DFT results

| compound | symmetry | case | observed | functional | remark | result |
|---|---|---|---|---|---|---|
| tantalum arsenide (TaAs) | No. 189 | - | - | SCAN | - | volume 19.5 Å³/atom |
| CsHgN3O6 | R3 | -1.5% biaxial strain in the (0001) plane | unstrained CsHgN3O6 (R3): a = 7.83 Å (powder X-ray diffraction) | hybrid DFT (HSE06) | - | lattice constant a 7.808 Å; lattice constant c 9.796 Å; density 4.542 g/cm³; mean distance to the nearest neighbour 1.529 Å; shortest distance from Cs to its first shell of neighbours 3.185 Å; longest distance from Cs to its first shell of neighbours 3.347 Å |
| C4 Si1 Ti2 W1 | No. 156 | - | - | OFR2 | - | computed band gap 0.00 eV |
| Cu1 Ni3 P4 Sr2 | No. 115 | - | - | SOGGA11 | - | density of states within about 0.2 eV of the Fermi level 0.488 states/eV per atom |
| ordered TiIn0.5Al0.5 | No. 123 | +1.6% biaxial strain in the (100) plane | - | DFT (LDA) | - | density of states within about 0.2 eV of the Fermi level 0.865 states/eV per atom; mean Fermi velocity 3.042 10⁵ m/s; energy relative to the unstrained cell 6.103 meV/atom; mean in-plane stress, positive in tension 3.549 GPa |
| PbSn4Te5 | I4/m | - | - | DFT (PBEsol) | - | density 6.945 g/cm³; mean distance to the nearest neighbour 3.137 Å; lattice constant a 9.994 Å; lattice constant c 6.320 Å; mean distance from the Te site to its 6 nearest neighbours 3.161 Å |
| Cu1 Rh3 Zn4 | No. 63 | - | - | DFT (LDA) | doubtful: it includes the strain energy of another functional's geometry | energy of formation -0.43 eV/atom |
| Mn3Al5 | Cmmm | - | - | MS-PBEl | - | density of states within about 0.4 eV of the Fermi level 0.417 states/eV per atom; largest spin moment on one atom 2.792 μB |
| Rh3Zn | Imm2 | -0.75% biaxial strain in the (100) plane | - | PET-MAD-S 1.6 (machine-learned potential) | - | energy relative to the unstrained cell 1.844 meV/atom; mean in-plane stress, positive in tension -2.955 GPa |
| CdHgSSe | P3m1 | - | - | PBEsol+D3(BJ) | - | lowest optical phonon at the zone centre (negative if imaginary) 19.50 cm⁻¹ |
| RuCuAl | Imma | - | - | DFT (PBEsol) | - | density of states within about 0.2 eV of the Fermi level 0.833 states/eV per atom; spin polarisation near the Fermi level -16.48 %; largest spin moment on one atom 0.462 μB |
| potassium cyanamide (K2CN2) | No. 139 | - | - | SevenNet-0 (machine-learned potential) | - | energy of formation -0.51 eV/atom |
| Fe1 Ge1 Pb1 | No. 46 | - | - | MACE-MPA-0 (machine-learned potential) | - | energy of formation 0.27 eV/atom |
| Ni1 Pd2 Ta1 | No. 139 | - | - | HISS | - | elastic constant C13 183.3 GPa; elastic constant C33 370.1 GPa; elastic constant C44 123.4 GPa; Poisson's ratio (Hill average) 0.314; longitudinal speed of sound in a polycrystal 5.343 km/s; transverse speed of sound in a polycrystal 2.782 km/s |
| Pt1 S10 Sn2 Ta2 | No. 164 | on the lattice of PtSn2V2S10 | - | GAM | - | density of states within about 0.4 eV of the Fermi level 0.242 states/eV per atom |
| Zr3MoC4 | I4/mmm | - | - | HISS | - | computed band gap 0.00 eV |
| Be1 Li2 Si1 Te4 | No. 121 | - | - | DFT (PBEsol) | - | computed smallest direct gap 0.716 eV |
| C14H12O8S4 | P-1 | - | - | DD-r²SCANH | - | computed smallest direct gap 2.773 eV |
| Al3 Cu1 Ni4 | No. 123 | - | - | DFT (r2SCAN) | - | density of states within about 0.2 eV of the Fermi level 0.499 states/eV per atom |
| As1 Cu1 Sr1 | No. 129 | - | - | DFT (PBEsol) | - | bulk modulus 57 GPa |
| Ca1 Ge1 Li1 | No. 194 | - | - | DFT (PBEsol) | - | elastic constant C44 28.06 GPa; Poisson's ratio (Hill average) 0.184; longitudinal speed of sound in a polycrystal 5.205 km/s; transverse speed of sound in a polycrystal 3.239 km/s; elastic Debye temperature 385.4 K |
| Fe4Si3Ge3 | C222 | - | - | DFT (r2SCAN) | - | density 6.961 g/cm³; mean distance to the nearest neighbour 2.255 Å; lattice constant a 7.603 Å; lattice constant b 7.640 Å; lattice constant c 8.633 Å; mean distance from the Fe site to its first shell of neighbours 2.459 Å |
| Ca1 Ge1 Hf1 O7 Si1 | No. 1 | - | - | vdW-DF2 | - | mean electron mass 0.51 m_e |
| Fe2 Hf1 | No. 227 | spins tetrahedral | - | hybrid DFT (HSE06) | doubtful | energy relative to the parallel start 434.9 meV per Fe atom |
| Cs1 K1 O4 Os1 | No. 82 | on the lattice of CsRbOsO4 | - | DFT (PBEsol) | - | computed smallest direct gap 1.397 eV |
| IrPt | I41/amd | on the lattice of IrCo | - | DFT (r2SCAN) | - | density of states within about 0.2 eV of the Fermi level 0.755 states/eV per atom; mean Fermi velocity 6.271 10⁵ m/s |
| Co2 Na2 O6 Te1 | No. 12 | - | - | DFT (PBEsol) | - | net moment 0.55 μB/atom |
| Hf2Ti4PdSb | Pm | - | - | PET-OMat-S (machine-learned potential) | - | volume 18.3 Å³/atom |
| Ag2 Cu1 Fe1 O8 P2 | No. 81 | +3% uniaxial strain along [001] | - | hybrid DFT (HSE06) | doubtful: it relaxed to a cell whose proportions differ from the given one's by over 8% | largest spin moment on one atom 3.537 μB; energy relative to the unstrained cell 0.721 meV/atom; uniaxial stress, positive in tension 0.540 GPa |
| Pt3 Rh1 | No. 129 | - | - | PET-OMat-S (machine-learned potential) | - | energy of formation -0.02 eV/atom |
| Fe3Sn | P63/mmc | - | saturation moment per atom = 1.7 μB (single crystal, 2 K, SQUID magnetometry) | WC | - | net moment 1.63 μB/atom |
| wurtzite magnesium telluride | - | -4.5% uniaxial strain along [11-20] | - | hybrid DFT (HSE06) | - | mean electron mass 0.18 m_e |